DFT results

LDA run on potassium hexabromoselenate [Fm3̄m], uniaxial strain ∥ [110]: -1% finished: volume = 29 Å³/atom [measured: unstrained K2SeBr6 (Fm-3m): volume = 30.91 Å³/atom (diffraction)]
PET-OMAD-S (machine-learned potential) run on Zn₂SrPAs [P4mm] (remark: without LO-TO splitting) finished: highest Γ-point phonon frequency = 314 cm^-1
r2SCAN run on Sn₂CO₆ [C2] finished: θD from the mean sound velocity = 262.5 K
PBEsol run on YAg [Pm3̄m] finished: volume = 23 Å³/atom [measured: volume = 23.70 Å³/atom (diffraction)]
rigid-ion Morse (force field) run on ordered Zr₀.₂₅Ti₀.₇₅O₂ [Pm] finished: volume = 18 Å³/atom
PBEsol run on PaYO₄ [I4₁/amd], +1.5% isotropic strain within the (001) plane finished: εs = 24
PBE run on Ga₅In₂P₇ [R3m], +1.5% isotropic strain within the (0001) plane finished: electron effective mass m* = 0.07 m₀
PBE run on VSeO₅ [Pnma] finished: net magnetization = 0.1 μ_B/atom
PW91 run on Pb₂Ru₃La [P6/mmm], at 3 gigapascals finished: computed band gap = 0.0 eV
PBEsol run on ZrGe₂N₄ [R3m] (remark: doubtful) finished: unit-cell parameter c = 15.13 Å
PBE run on Mg₃SSeTe [P3m1], uniaxial strain ∥ [112̄0]: +1% finished: cell parameter a = 4.274 Å, unit-cell parameter c = 10.53 Å, theoretical density = 3.085 g/cm^3, ⟨dNN⟩ = 2.567 Å, shortest Te nearest-neighbour distance = 2.732 Å, longest Te–neighbour distance in the first coordination sphere = 2.805 Å
MACE-MPA-0 (machine-learned potential) run on In₃As₂Sb [I4̄m2] finished: B0 = 47 GPa
HSE06 run on AgLi₄F₅ [I4/mmm] finished: computed band gap = 2.3 eV
PET-MAD-S 1.6 (machine-learned potential) run on ordered ZnSn₀.₅Ge₀.₅O₃ [R3], at 8 gigapascals finished: volume = 10 Å³/atom
PBEsol run on Ni₃PtGe₄ [Pm] finished: cell parameter a = 5.422 Å, cell length b = 3.503 Å, unit-cell parameter c = 5.861 Å, theoretical density = 9.869 g/cm^3, ⟨dNN⟩ = 2.365 Å, conventional unit cell angle β = 90.18 deg
GW (G₀W₀@PBE) run on wurtzite AlAs [P63mc] finished: computed band gap = 2.4 eV [measured: AlAs (F-43m): band gap = 2.13 eV (indirect)]